DFT results

Experiment gives Al3BC3 (phase not stated) a bulk modulus of 123 GPa (ceramic).
Task: estimate the r²SCAN result for Al₃BC₃ (P6₃/mmc, No. 194).
Answer: bulk modulus 159 GPa

Task: estimate the r²SCAN result for AlSbO4 (I41md).
Answer: bulk modulus 222 GPa

Q: What does r²SCAN give for intermetallic MgAuGa (P6̄2m, No. 189) (spin-restricted)?
A: The bulk modulus is 86 GPa.

Q: What does r²SCAN give for Li4ReO5 (I4/m)?
A: The bulk modulus is 88 GPa.

Q: What does r²SCAN give for La₄O₄Se₃ (Amm2, No. 38)?
A: The bulk modulus is 81 GPa.

Task: estimate the r²SCAN result for KGdCu₂As₂ (potassium gadolinium copper arsenide) (P3̄m1, No. 164).
Answer: bulk modulus 55 GPa

Q: What does r²SCAN give for NiAs-type ZrTe (P6₃/mmc, No. 194)?
A: The bulk modulus is 99 GPa.

Q: What does r2SCAN+U give for ordered K₀.₂₅Li₀.₇₅UO₃ (Im3̄, No. 204)?
A: The bulk modulus is 108 GPa.

Task: estimate the r2SCAN+rVV10 result for Cu₂SiSe₃ (Cc, No. 9).
Answer: bulk modulus 76 GPa

Task: estimate the r2SCAN+rVV10 result for Tl₂Cu₃O₄ (thallium copper oxide) (Cmmm, No. 65).
Answer: bulk modulus 60 GPa

When Si (Fd-3m) is measured, the bulk modulus is 99 GPa (diamond).
Task: estimate the r2SCAN+rVV10 result for Si-I.
Answer: bulk modulus 98 GPa

Task: estimate the GGA-PBE result for intermetallic MgAg₂Ga (Fm3̄m, No. 225).
Answer: bulk modulus 71 GPa

Q: What does r²SCAN give for MgMn₃Rh₄Te₄ (magnesium manganese rhodium telluride) (P4̄m2, No. 115)?
A: The bulk modulus is 110 GPa.

Q: What does r²SCAN give for intermetallic ScRu₂Cu₃Zn₄ (P4/mmm, No. 123)?
A: The bulk modulus is 143 GPa.

Q: What does r²SCAN give for Rh₃PdSi₄ (rhodium palladium silicide) (R3, No. 146)?
A: The bulk modulus is 229 GPa.

Task: estimate the GGA-PBE result for V3PtB4 (Pmmm).
Answer: bulk modulus 264 GPa

Task: estimate the r²SCAN result for CuBr2 (C2/m).
Answer: bulk modulus 13 GPa

Task: estimate the r²SCAN result for La3AlCl3 (Pm-3m) (no spin).
Answer: bulk modulus 45 GPa

Task: estimate the r²SCAN result for KB₂C (I4/mmm, No. 139).
Answer: bulk modulus 59 GPa

Task: estimate the r²SCAN result for ScVAl4 (F-43m).
Answer: bulk modulus 96 GPa

Experimentally, ScBO3 (R-3c) has a bulk modulus of 166 GPa (synchrotron powder XRD in a diamond anvil cell at room temperature).
Task: estimate the r²SCAN result for ScBO₃ (R32, No. 155).
Answer: bulk modulus 170 GPa

Q: What does r2SCAN+rVV10 give for Tl₂Cu₂SnS₄ (thallium copper tin sulfide) (Ibam, No. 72)?
A: The bulk modulus is 42 GPa.

Q: What does r²SCAN give for intermetallic Ta₃Ni₄IrPt₂ (Pmmn, No. 59)?
A: The bulk modulus is 241 GPa.

Task: estimate the r²SCAN result for CaZrN2 (R-3m).
Answer: bulk modulus 175 GPa